[DD-r²SCANH with spin-orbit coupling] LiGaTi2O6 (R3): bandgap difference (lowest direct − fundamental, DD-r2SCANH) = 0.22 eV
[r2SCAN meta-GGA] Al₂Ir₄CoMn (P4/mmm, no. 123): crystal density = 14.47 g/cc, formation energy ΔEcp relative to the most competing phases = 57 meV per atom, E_coh per atom = 6.05 eV/atom, DOS at EF = 0.34 per eV per atom
[r²SCAN+D4] HgV2O6 (Pbca): average volume per atom = 12 Å³/atom [expt.: volume = 11.69 Å³/atom (293 K, diffraction)]
[G0W0 with spin-orbit coupling] AlInP₂ (I-42d, no. 122): calculated bandgap = 2.5 eV [expt.: Al0.5In0.5P (alloy, F-43m): smallest direct gap = 2.61 eV (film, 6e+17 carriers per cm³, p-type cladding layer in laser structure, photoreflectance)]
[r²SCAN+U] Mn₂CoO₃ (Cmc2₁, no. 36): average volume per atom = 13 Å³/atom
[r2SCAN meta-GGA] La₃Ca₂GeAs₂N (001) surface (Cmcm, no. 63): WF = 2.1 eV
[r2SCAN meta-GGA] Zr₅Sc₄ (P-6m2, no. 187): root-mean-square Fermi speed ⟨v_F²⟩^(1/2) = 2.27 10⁵ m/s, ħω_p,a = 2.31 eV, unscreened plasma frequency along b = 2.31 eV, intraband plasma frequency for c-axis polarisation = 2.22 eV
[r2SCAN meta-GGA] Li₄B₃C₅ (Pmm2, no. 25): magnetic moment = 0.0 μB per atom
[HSE06 hybrid DFT] WTa₂Dy₂CaN₆ (Cmcm, no. 63) (remark: 4f levels left out): calculated bandgap = 0.6 eV
[r2SCAN meta-GGA] MoWMgN₄ (R3m, no. 160): crystal density = 8.91 g/cc, formation energy ΔEcp relative to the most competing phases = 31 meV per atom, E_coh per atom = 5.70 eV/atom
[r²SCAN+rVV10] SiS2 (I41/acd): G = 16 GPa, Young modulus = 38 GPa
[r2SCAN meta-GGA] Si₆P (Pnma, no. 62): magnetic moment = 0.0 μB per atom
[a fit to the RPA's screening (on r²SCAN's bands)] BaO₃ (Aea2, no. 41): inverse screening length = 1.37 Å⁻¹
[DFT (PBEsol)] W₄CaC₄ (I4/m, no. 87): incompressibility = 214 GPa
[AMSET without the carriers' screening of phonons (r²SCAN's bands fitted to HSE06's, with spin-orbit coupling)] Al₂PbTe₄ (Pccn, no. 56), temperature: 600, bands: hse06, carriers: holes, doping: 19: AMSET-predicted Seebeck coefficient α at nh = 10¹⁹ cm⁻³ and T = 600 K = 483 μV K⁻¹, AMSET power factor S²σ at optimal hole doping at 600 K = 2.3 μW/(cm K²), doping-optimised p-type AMSET power factor along the most favourable axis at 600 K = 3.2 μW/(cm K²), thermoelectric power factor (PF) anisotropy ratio, best/worst axis, with hole doping optimized for the best axis (AMSET, T = 600 K) = 3.3, p-type zT_max at 600 K for an assumed κ_lat = 0.13
[r2SCAN meta-GGA] ZrFePo (F-43m), temperature: 300: lattice thermal conductivity along the c axis at room temperature (BTE, r2SCAN) = 16.61 W m⁻¹ K⁻¹
[r2SCAN meta-GGA] Zn₂RbSb₂ (I4/mmm, no. 139): crystal density = 5.27 g/cc, formation energy ΔEcp relative to the most competing phases = -3 meV per atom, E_coh per atom = 2.10 eV/atom, DOS at EF = 0.21 per eV per atom
[DFT (PBEsol)] Fe3CoSi4 (P3), (10-12) surface: surface energy = 2.7 J m-2
[r²SCAN+rVV10] Cd₃Mg₅Cu₂I₁₈ (P321, no. 150): incompressibility = 20 GPa
[r2SCAN meta-GGA] TbAs (Fm-3m): minimum over directions of the r2SCAN phonon-limited resistivity ρ at room temperature = 31.97 uOhm cm, resistivity anisotropy ρ_max/ρ_min (r2SCAN) = 1.00, electrical resistivity due to phonon scattering at 77 K, calculated with Ziman's formula and the r2SCAN functional = 4.42 uOhm cm, phonon-limited temperature coefficient of resistivity α (r2SCAN, 300 K) = 0.366 % per K, τ_Drude (300 K, r2SCAN) = 37.8 fs, plasma energy ħω_p (r2SCAN) = 2.01 eV
[r2SCAN meta-GGA] Ag₄MgBa (100) surface (Cmmm, no. 65): surface energy = 0.7 J m-2
[r2SCAN meta-GGA] AlMgB₄ (Immm, no. 71): spin polarization P of the electric current (P < 0 for minority spin) = 0.00 %, lowest plasma frequency ωp along any direction = 6.69 eV, largest principal value of the plasma frequency tensor = 7.35 eV, ρ × λ = 12.9 10⁻¹⁶ Ω m², ρλ figure of merit along the optimum axis = 11.9 10⁻¹⁶ Ω m², resistivity × electron MFP, worst axis = 13.5 10⁻¹⁶ Ω m²
[Boltzmann equation in r²SCAN+rVV10] Ga₂InP₃ (Imm2, no. 44), temperature: 300: average κ_lat (r2SCAN+vdW, 300 K) = 49.9 W m⁻¹ K⁻¹, lowest principal lattice thermal conductivity at room temperature from the phonon Boltzmann equation with r2SCAN force constants = 45.58 W m⁻¹ K⁻¹, lattice thermal conductivity anisotropy ratio κ_max/κ_min at room temperature (BTE, r2SCAN) = 1.22, average phonon linewidth-to-frequency ratio at room temperature from the Boltzmann transport equation with r2SCAN = 0.32 %, relative coherence contribution to the lattice thermal conductivity at room temperature (BTE, r2SCAN) = 0.10 %
[AMSET without the carriers' screening of phonons (r²SCAN's bands fitted to HSE06's, with spin-orbit coupling)] CuAgB₂Se₄ (P222₁, no. 17): AMSET-calculated electron mobility μe at 900 K = 31 cm²/(V s), AMSET-calculated power factor (PF) at 900 K, maximised over electron concentration = 7.8 μW/(cm K²), AMSET-predicted Seebeck coefficient α at 900 K for 10¹⁹ cm⁻³ electron doping = -352 μV K⁻¹, maximum n-type thermoelectric figure of merit at 900 K for an assumed κL = 0.57, second-best-axis μn at 900 K computed with AMSET = 32 cm²/(V s), intrinsic electron–polar-phonon scattering rate at 900 K = 83.2 per ps
[HSE06 hybrid DFT] Bi₂PTe₃I₃ (P31m, no. 157): calculated smallest valence-to-conduction band separation at the same k-point = 1.53 eV
[r²SCAN+rVV10] RaGe₂Te₃Se₂ (Fd-3m, no. 227): magnetic moment = 0.0 μB per atom
[r2SCAN meta-GGA] NbTiLa₂O₃N₃ (R3, no. 146) (remark: without LO-TO splitting): highest phonon wavenumber at q = 0 (without LO–TO splitting) = 908 1/cm
[r2SCAN meta-GGA] VLiO₃ (P2₁, no. 4): electronic part of the relative permittivity at the r²SCAN level = 3.10
[r2SCAN meta-GGA] AgLuLa₈Si₆O₂₆ (P3, no. 143): magnetic moment = 0.0 μB per atom
[r2SCAN meta-GGA] SnGeSiO₆ (11-20) surface (P312, no. 149): surface energy = 1.6 J m-2
[r2SCAN meta-GGA] NdLaCa₂O₄ (Imma, no. 74): average volume per atom = 15 Å³/atom
[r²SCAN+rVV10] CuLaPO (P4/nmm, no. 129): E_f = -2.0 eV/atom